HSE06 run on BaZn₂Si (space group R3m) finished: volume = 25 Å³/atom
PBEsol run on half-Heusler MgCuSb, under biaxial strain of -1.5% in the (001) plane finished: volume = 19 Å³/atom [expt.: unstrained MgCuSb (F-43m): volume 19.55 Å³/atom (diffraction)]
MACE-MPA-0 (machine-learned potential) run on YIn₂Ga₂P₅ (space group Immm) finished: volume = 20 Å³/atom
PBEsol run on Ca₂Fe₂Ge₂C (space group C2/m) finished: volume = 16 Å³/atom
LDA run on La₂Ni₂In (space group P4/mbm) finished: volume = 21 Å³/atom
PET-OMat-S (machine-learned potential) run on CaFe₂Si₂ (space group I4/mmm) finished: volume = 15 Å³/atom
CHGNet 0.3.0 (machine-learned potential) run on Ti₆Y₂N (space group P-3m1), at 3 GPa finished: volume = 18 Å³/atom
WC run on PtPd₂NiGe₄ (space group Pm), uniaxial [001] strain of +4.5% finished: volume = 16 Å³/atom
PBEsol run on ErIrSi₃ (space group I4mm), uniaxial [001] strain of +0.8% finished: volume = 17 Å³/atom
MACE-MPA-0 (machine-learned potential) run on PtCu6Al7 (space group P2/m) (remark: doubtful: it relaxed to a cell whose proportions differ from the given one's by over 8%) finished: volume = 14 Å³/atom
PBEsol run on Co₅GaC₂ (space group Immm) finished: volume = 9 Å³/atom
vdW-DF2 run on ordered V₆MoSi₀.₅Ge₀.₅ (space group Fm-3) finished: volume = 14 Å³/atom
r2SCAN run on SnGeSe2 (space group P4/mmm) finished: volume = 25 Å³/atom
PBEsol run on NaAc2RuSe6 (space group Fm-3m) (remark: not the ground state) finished: volume = 24 Å³/atom
r2SCAN run on Be2HgZn2Se5 (space group R3m), -0.75% uniaxial strain along [11-20] finished: volume = 22 Å³/atom
Stillinger-Weber (force field) run on Zn2SSe (space group Cm) finished: volume = 21 Å³/atom
HSE06 run on LiYO₂ (space group P4/nmm) finished: volume = 12 Å³/atom [expt.: LiYO2 (P21/c): volume 12.87 Å³/atom (diffraction)]
PBEsol run on SnSi₅C₆ (space group R3), uniaxial [0001] strain of -2% finished: volume = 11 Å³/atom
PBEsol run on Mn₃NiAl₄ (space group Pmmm) finished: volume = 12 Å³/atom
PET-OMat-S (machine-learned potential) run on SrO₂ (space group Pnma), under biaxial strain of +0.5% in the (010) plane finished: volume = 18 Å³/atom [expt.: unstrained SrO2 (I4/mmm): volume 13.76 Å³/atom (diffraction)]
PET-OMat-S+D3(BJ) (machine-learned potential) run on AlBiO₃ (space group C2/m), under biaxial strain of -2% in the (001) plane finished: volume = 12 Å³/atom
MACE-MPA-0 (machine-learned potential) run on R-phase NiTi (space group P-3), uniaxial [0001] strain of +0.5% finished: volume = 14 Å³/atom [expt.: unstrained NiTi (P-3): volume 13.66 Å³/atom (diffraction)]
PBEsol run on GdZn2SiGe (space group P4/nmm) finished: volume = 18 Å³/atom
MACE-MPA-0 (machine-learned potential) run on RuPt₃GeSi₃ (space group R3) finished: volume = 14 Å³/atom